First-principles data

compound & space group & case & functional & remark & result & measured \\
\hline
LaSeO$_3$F & P2$_1$/m, #11 & - & HSE06 & - & unit cell dimension a 4.695 Å; cell parameter along the b axis 7.396 Å; c 6.828 Å; crystal density 4.017 g/cc; average nearest-neighbour interatomic distance 1.903 Å; interaxial angle β in the conventional cell 96.55 ° & - \\
Cu$_8$Au & - & film with its surfaces parallel to the (101) planes, thickness ≈ 10 Å, indexed as {311} in the underlying cubic cell, Mn substituted for the outermost Cu & HSE06 & - & vacuum work function 3.59 eV & - \\
Pd9In2Sb & P4/mmm & Cd substituting for In, 1 in 8 & r2SCAN+SOC & doubtful: it includes the strain energy of another functional's geometry & ΔE$_{sub}$ 0.81 eV & - \\
In$_6$Mg$_5$Sr & - & film with its surfaces parallel to the (010) planes, film thickness ca. 7 Å, Miller indices {110} in the underlying tetragonal lattice, Al substitution at the outermost In positions & r²SCAN & - & vacuum work function 3.79 eV & - \\
AlKC$_2$O$_6$ & R-3, #148 & N incorporated on the O sublattice, x_N = 16.7% & TASK & - & calculated energy separation between the highest filled and lowest empty states 2.439 eV & - \\
ScRhPtIn & - & (100) film, about 11 Å thick & HSE06 & - & calculated band gap 0.00 eV & - \\
ScSnTe & P4/nmm & (001) surface, 8.8 Å film & HSE06 & - & density of states within about 0.2 eV of the Fermi energy 0.511 states/eV per atom & - \\
ordered AlSiTe$_{0.5}$Se$_{0.5}$ & P2/m, #10 & - & r2SCAN+rVV10 & - & atomic volume 25.4 Å3/atom & - \\
Ge$_3$S$_2$Se & P2$_1$/m, #11 & P incorporated on the S sublattice (site 2 of 2), sublattice concentration 1/8 & r2SCAN+rVV10 & - & unit cell dimension a 5.635 Å; cell parameter along the b axis 3.623 Å; c 12.86 Å; mean distance between the dopant and its 3 nearest neighbours 2.436 Å; change in cell volume per atom -0.278 % & - \\
Cr2GaSe4 & Fd-3m & neutral Ar interstitial, 28-atom cell & r²SCAN & - & displacement d$_{max}$ of the most displaced host atom 1.708 Å & - \\
TaBiBa$_2$O$_6$ & C2/m, #12 & H incorporated on the O sublattice (4-fold site), sublattice concentration 1/18 & HSE06 & - & calculated largest gap near E$_F$ 1.927 eV; calculated energy separation between the highest filled and lowest empty states 1.185 eV; total magnetic moment per cell 1 μB; maximum local spin moment 0.186 μB & TaBiBa2O6 (R-3): band gap 3.2 eV (film, 40 nm, optical absorption) \\
ordered CdSi$_{0.5}$Ge$_{0.5}$PAs & P1, #1 & - & r²SCAN & - & atomic volume 23.2 Å3/atom & - \\
TiVCN & R3m, #160 & neutral interstitial C, 32-atom supercell & vdW-DF3-opt1 & - & density of states within about 0.4 eV of the Fermi energy 0.439 states/eV per atom & - \\
B11 AuTi & P4/nmm, #129 & Zr incorporated on the Au sublattice, x_Zr = 25% & PBEsol+DMFT & - & largest long-lived d-shell local moment in the paramagnetic state 0.293 μB; highest instantaneous on-site magnetic moment of the d electrons 1.686 μB & - \\
Lu$_2$GeSiO$_7$ & Cm, #8 & neutral Cu in an interstitial position, 33-atom supercell & RS-DDH & doubtful & calculated largest gap near E$_F$ 2.364 eV & - \\
Hg7Se2Te5 & P1 & V substituting for Hg (site 5 of 7), 1 in 14 & LDA & doubtful: the moment doesn't fit the electron count, so bands are partly filled on this k-mesh & calculated energy separation between the highest filled and lowest empty states 0.000 eV & - \\
NbCrTe5 & P21/m & (001) surface, 20.1 Å film & HISS & - & magnetic moment 0.42 Bohr magnetons per atom & - \\
Mn$_2$FeS$_4$ & Cm, #8 & neutral S monovacancy (site 2 of 3), 28-atom supercell & PBEsol+DMFT & - & largest long-lived d-shell local moment in the paramagnetic state 4.215 μB; highest instantaneous on-site magnetic moment of the d electrons 4.284 μB & - \\
IrLa$_2$ & P-3m1, #164 & (10-10) surface plane, 3.6 Å thick film & r²SCAN & - & density of states within about 0.2 eV of the Fermi energy 1.677 states/eV per atom & - \\
Al$_6$CuNi$_3$Pt$_2$ & Cm, #8 & Au incorporated on the Pt sublattice (next to 8 Al, 1 Cu, 4 Ni and 1 Pt), sublattice concentration 1/6 & r²SCAN & - & unit cell dimension a 12.55 Å; cell parameter along the b axis 4.174 Å; c 7.269 Å; mean distance between the dopant and its 14 nearest neighbours 2.774 Å; change in cell volume per atom 0.649 % & - \\
AlFe$_3$ & I4/mmm, #139 & (100) surface plane, 8.0 Å thick film & PBEsol & - & vacuum work function 4.85 eV & - \\
CdZnMgS$_2$Se & Cc, #9 & - & HSE06 & - & atomic volume 23.6 Å3/atom & - \\
BaSrMgH6 & P3m1 & - & TASK & - & reciprocal of the direction-averaged inverse hole effective mass 1.085 m0; median of the optical transition energies 8.024 eV & - \\
AuTeSe & P2/c, #13 & neutral Au monovacancy (4-fold site), 24-atom supercell & LDA & - & density of states within about 0.4 eV of the Fermi energy 0.459 states/eV per atom & - \\